First-principles data

HSE06 hybrid DFT run on weberite-type La3TaO7, -2% [010] uniaxial strain finished: computed energy band gap = 4.9 eV [lab value: unstrained La3TaO7 (orthorhombic weberite, Cmcm): band gap 4.6 eV]
PBEsol+DMFT run on Ti2Mg (C2/m) finished: computed energy band gap = 0.0 eV
PBEsol+DMFT run on MnRuP4 (P2/m) finished: computed energy band gap = 0.0 eV
HSE06 hybrid DFT run on orthorhombic Si2CSn (Fmm2, No. 42) finished: computed energy band gap = 0.4 eV
r²SCAN+D3(BJ) run on rhombohedral TaBSe (R-3m, No. 166) finished: computed energy band gap = 0.0 eV
TM run on rhombohedral Ta2CoAl3 (R-3m, No. 166), +1% [11-20] uniaxial strain finished: computed energy band gap = 0.0 eV
DFT-LDA run on trigonal CsSrTlCl6 (P312, No. 149) finished: computed energy band gap = 2.5 eV
TPSSh run on 1T-HfSe2 (P-3m1, No. 164), -0.5% [0001] uniaxial strain finished: computed energy band gap = 1.0 eV [lab value: unstrained HfSe2 (P-3m1): band gap 1.1 eV]
HSE06 hybrid DFT run on rhombohedral GaAl2BP4 (R3m, No. 160), biaxially strained by +2.4% in the (0001) plane finished: computed energy band gap = 1.6 eV
B1WC run on orthorhombic GdScO3 (Pnma, No. 62), +1% [100] uniaxial strain finished: computed energy band gap = 5.7 eV
r2SCAN meta-GGA run on Y2In2Se3S3 (P1) finished: computed energy band gap = 1.7 eV
AM05 run on Hg6SSe2Te3 (Pm) finished: computed energy band gap = 0.0 eV
r²SCAN+D3(BJ) run on cinnabar-type HgSe finished: computed energy band gap = 1.1 eV [lab value: HgSe (F-43m): band gap 0.0 eV (zero-gap material)]
M05-2X run on monoclinic Sc3BiSeTe5 (Cm, No. 8), biaxially strained by -1% in the (100) plane finished: computed energy band gap = 3.4 eV
HSE06 hybrid DFT run on Ba2MgH6 (P-3m1), on the lattice of Sr2MgH6 finished: computed energy band gap = 3.8 eV
r²SCAN+SOC run on monoclinic Ta2W2Mo (C2/m, No. 12) finished: computed energy band gap = 0.0 eV
r2SCAN meta-GGA run on trigonal CsAu3S2 (P-3m1, No. 164) (remark: doubtful: two programs disagree under PBEsol) finished: computed energy band gap = 2.4 eV
LAK run on cubic BaIn2 (Fd-3m, No. 227) finished: computed energy band gap = 0.0 eV
HSEsol run on TiAl (P21/m) finished: computed energy band gap = 0.0 eV [lab value: TiAl (P4/mmm): band gap 0 eV (metallic, no gap)]
HSE06 hybrid DFT run on hexagonal ZrPdGe (P-62m, No. 189) finished: computed energy band gap = 0.0 eV
DFT (PBEsol) run on monoclinic LaTaO4 (C2/m, No. 12) finished: computed energy band gap = 3.7 eV
optB86b-vdW run on monoclinic CsRb2Ir3S6 (Cm, No. 8), biaxially strained by +2% in the (001) plane finished: computed energy band gap = 1.2 eV
WC run on monoclinic Y2HfN3 (C2/m, No. 12) finished: computed energy band gap = 0.0 eV
HSE03 run on tetragonal Hf3ZrPd2 (P4mm, No. 99) finished: computed energy band gap = 0.0 eV